DFT results

* LuSeF in P4/nmm: RS-DDH theoretical band gap 2.15 eV
* Ti₂HfS₃Se₂Te in Cm: HSE06+D3(BJ) theoretical band gap 0.00 eV
* potassium hexachloroniobate(V) in R3̄, 8 GPa: M06-2X theoretical band gap 5.75 eV
* Ge2Si in I41/amd, -1% biaxial strain in the (110) plane: sX-LDA theoretical band gap 0.56 eV
* EuGe2-type barium silicide, [0001] axis strained by +2.4%, remaining dimensions unchanged: HSE06 hybrid DFT theoretical band gap 0.00 eV; vs measured: unstrained BaSi2 (Pnma): band gap 1.24 eV (diffuse reflectance)
* CuCrNb₂ in Fm3̄m: HSE06 hybrid DFT theoretical band gap 0.00 eV
* Ca2SiGeO6 in Fm-3m: HSE06 hybrid DFT theoretical band gap 4.07 eV
* Sc₂MgO in R3̄m: HSE06 hybrid DFT theoretical band gap 0.00 eV
* NiPtIrTa in I4̄m2: BEEF-vdW theoretical band gap 0.00 eV
* ZnHg₂BeTe₄ in R3m, +2.4% biaxial (101̄0) strain at constant perpendicular cell length: GW (G₀W₀@r2SCAN) theoretical band gap 0.55 eV
* SnCuS₃ in R3̄, uniaxially strained by -2.25% along [0001]: HSE06+D3(BJ) theoretical band gap 0.00 eV
* B₄N₂PAs in R3m, [112̄0] axis strained by +2.4%, remaining dimensions unchanged: mBEEF theoretical band gap 0.47 eV